DFT results

Experimentally, Hg3AsSe4I (P63mc) has a band gap of 2.13 eV (optical absorption). r2SCAN+rVV10 gives Hg3AsSe4I (space group P63mc) a computed VBM–CBM gap of 1.6 eV.
HSE06 hybrid DFT predicts that CrTeI (space group F-43m) has a computed VBM–CBM gap of 1.3 eV.